{"formula": "Ti5Pb", "sg": "No. 65", "xc": "r²SCAN", "remark": "without LO-TO splitting", "highest phonon wavenumber at q = 0 (without LO–TO splitting) [1/cm]": 282}
{"formula": "InAl3Sb4", "sg": "No. 121", "case": "biaxial ε∥ = -2%, (100) plane", "xc": "PBEsol", "lowest optical-branch frequency at the BZ center (negative for an imaginary mode) [1/cm]": 48.45}
{"formula": "ScInSSe", "sg": "No. 160", "xc": "PBEsol", "lowest optical-branch frequency at the BZ center (negative for an imaginary mode) [1/cm]": 49.54}
{"formula": "NiCu3", "sg": "No. 139", "xc": "MS-B86bl", "enthalpy of formation [eV per atom]": 0.03}
{"formula": "Cs5HBr4", "sg": "No. 87", "xc": "optPBE-vdW", "remark": "doubtful", "harmonic mean of the directional hole effective masses [m_e]": 3.510}
{"formula": "TaTiMoRh", "sg": "No. 99", "xc": "PBEsol", "lowest optical-branch frequency at the BZ center (negative for an imaginary mode) [1/cm]": 102.6, "phonon-limited in-plane resistivity ρab at 300 K [micro-ohm cm]": 16.76, "300 K lattice-scattering resistivity along c [micro-ohm cm]": 31.88, "λ": 0.226, "electron mean free path λ (300 K) [nm]": 12.13}
{"formula": "ZnSiN2", "sg": "I-42d", "xc": "rSCAN", "calculated minimum direct energy gap [eV]": 3.969}
{"formula": "CsAlSeS", "sg": "No. 40", "case": "+1% uniaxial strain parallel to [001]", "xc": "LDA", "average volume per atom [Å³ per atom]": 33.0}
{"formula": "MgCd3SeTe3", "sg": "Amm2", "xc": "HSE06", "calculated E_gap [eV]": 1.62}
{"formula": "Ba2Ag2Al", "sg": "No. 71", "case": "with the lattice vectors of Sr2Ag2Al", "xc": "HSE06", "lowest optical-branch frequency at the BZ center (negative for an imaginary mode) [1/cm]": 69.14}
{"formula": "TaSi2", "sg": "Fddd", "case": "+4.5% shear strain between [100] and [001]", "xc": "SevenNet-0 (machine-learned potential)", "lowest optical-branch frequency at the BZ center (negative for an imaginary mode) [1/cm]": 93.35}
{"formula": "Nb3TiC2N2", "sg": "No. 25", "xc": "PET-OMat-S (machine-learned potential)", "arithmetic mean of the Voigt and Reuss shear moduli [GPa]": 141.2, "polycrystalline Young's modulus (Hill) [GPa]": 360.1, "ν (Hill average)": 0.275, "longitudinal wave velocity of the polycrystalline aggregate [km/s]": 7.980, "vt (polycrystal) [km/s]": 4.443, "elastic-constant Debye temperature TD [K]": 662.5}
{"formula": "Cu3TaS2Te2", "sg": "No. 35", "case": "pressurized to 4 GPa", "xc": "GLLB-SC", "calculated E_gap [eV]": 1.75}
{"formula": "Fe3Al", "sg": "Fm-3m", "case": "+2% biaxial strain in the (001) plane", "xc": "r²SCAN", "remark": "without LO-TO splitting", "highest phonon wavenumber at q = 0 (without LO–TO splitting) [1/cm]": 369}
{"formula": "Pt2P3N", "sg": "No. 4", "case": "-1.5% uniaxial strain parallel to [010]", "xc": "MACE-MPA-0 (machine-learned potential)", "average volume per atom [Å³ per atom]": 14.4}
{"formula": "TiAuAl2", "sg": "No. 123", "xc": "PBEsol", "c13 [GPa]": 94.27, "c33 [GPa]": 205.4, "c44 [GPa]": 81.20, "ν (Hill average)": 0.274, "longitudinal wave velocity of the polycrystalline aggregate [km/s]": 5.402, "vt (polycrystal) [km/s]": 3.015}
{"formula": "Al4Te4BrClI2", "sg": "P1", "xc": "vdW-DF3-opt1", "enthalpy of formation [eV per atom]": -0.83}
{"formula": "OsSi4P4", "sg": "No. 1", "xc": "PBEsol", "remark": "without LO-TO splitting", "highest phonon wavenumber at q = 0 (without LO–TO splitting) [1/cm]": 520}
{"formula": "RbBaHgSb", "sg": "F-43m", "xc": "HSE06", "calculated minimum direct energy gap [eV]": 1.609}
{"formula": "6H-SiC", "case": "biaxial ε∥ = +1%, (10-10) plane", "experiment": "unstrained SiC (6-layer polytype, P63mc): volume 10.36 Å³/atom (diffraction)", "xc": "Tersoff (force field)", "average volume per atom [Å³ per atom]": 10.3}
{"formula": "NiAu5Sn6", "sg": "No. 148", "xc": "PBEsol", "average volume per atom [Å³ per atom]": 21.5}
{"formula": "HgMg3SeTe3", "sg": "No. 38", "xc": "MACE-MPA-0 (machine-learned potential)", "elastic-constant Debye temperature TD [K]": 178.0}
{"formula": "tetragonal Heusler Rh2CoSb", "xc": "r²SCAN", "average volume per atom [Å³ per atom]": 14.6}
{"formula": "OsRuFe2P8", "sg": "No. 12", "case": "+1% uniaxial strain parallel to [001]", "xc": "HSE06", "a-axis length [Å]": 10.02, "b [Å]": 5.597, "length of lattice vector c [Å]": 7.682, "volumetric mass density [g/cm^3]": 6.661, "mean NN distance [Å]": 2.255, "shortest Fe–neighbor distance in the first coordination shell [Å]": 2.253}